Simulation summary

When cubic SbIr7 [Fm-3m] is calculated with r²SCAN, the formation enthalpy is 0.1 eV atom⁻¹.
When tetragonal Al4P3Bi [I-42m] is calculated with PET-OMAD-S (machine-learned potential) (remark: without LO-TO splitting), the highest Γ-point phonon frequency is 422 cm-1.
We ran PBEsol on monoclinic Nb4Mo2Si3Ge [Cm] and found that its DOS near EF (about ±0.4 eV) is 0.634 states/eV per atom and its energy relative to the Amm2 ordering is 1.191 meV atom⁻¹.
We ran r²SCAN+rVV10 on orthorhombic GeS (applied [010]–[001] shear of +5.4%) and found that its harmonic average of the effective mass of holes over crystal directions is 0.990 m_e, its median optical transition energy E_med is 4.386 eV, its elastic strain energy is 8.190 meV atom⁻¹ and its τ_shear is 2.299 GPa. In the lab, unstrained GeS (orthorhombic layered, Pnma) shows a hole mass of 2.44 m_e (along c, 77 K, ARPES).
We ran HSE06 on tetragonal SiSn [I-4] (-1.6% equibiaxial strain in (001)) and found that its lattice parameter along the a axis is 9.296 angstrom, its lattice parameter c is 6.062 angstrom, its density ρ is 4.653 g/cm3, its ⟨dNN⟩ is 2.495 angstrom, its d_min(Sn–first shell) is 2.583 angstrom and its first-shell Sn bond distance (max.) is 2.769 angstrom.
When trigonal CsNa2Cl3 [P-3m1] is calculated with LDA, the lowest Γ-point phonon frequency excluding acoustic modes (imaginary reported as negative) is 67.70 cm-1.
We ran HSE06 on cubic MnS2 [Fd-3m] and found that its net magnetization is 1.0 μB per atom.
We ran GFN1-xTB (tight binding) on W4S3Se5 [Pm] (+1.6% biaxial strain in the (001) plane, other dimensions held) (remark: doubtful: it relaxed to a cell whose proportions differ from the given one's by over 8%) and found that its electron effective mass is 0.67 m_e.